Calculated properties

inverse spinel magnesium orthostannate (Imma, no. 74) by r2SCAN -> formation energy -2.50 eV/atom
cubic perovskite BaMoO3 (Pm-3m, no. 221) by PBEsol (remark: with most of the surface rearranged) -> average surface energy of the equilibrium crystal shape 1.363 J/m2, area fraction of the dominant facet family in the Wulff shape 54 %, ECS flatness 1, elongation of the equilibrium crystal habit 1, sphericity Ψ of the equilibrium particle shape 0.96, formation energy of a 5 nm nanoparticle -2.378 eV/atom
CrSb7As24Te48 (Cm, no. 8) by r2SCAN+rVV10 -> formation energy -0.02 eV/atom
CuGa2AsTe2 (I-4m2, no. 119) by r2SCAN -> cell volume per atom 25.7 Å3/atom
KSb2Se4 (P-1, no. 2) by r2SCAN+rVV10 -> formation energy -0.57 eV/atom
4H-niobium diselenide (P-6m2, no. 187) by r2SCAN+rVV10 -> cell volume per atom 22.4 Å3/atom [observed: volume = 22.24 Å³/atom (diffraction)]
FeAl2O4 (Fd-3m), (100) surface by RPBE -> ΔE_COOH* (RPBE) -1.32 eV, ΔE_HCOO* (RPBE) -2.50 eV, E_ads(COOH) − E_ads(HCOO) (RPBE) 1.172 eV
ErTl7 (P4/mmm) by r2SCAN+rVV10 -> cell volume per atom 27.3 Å3/atom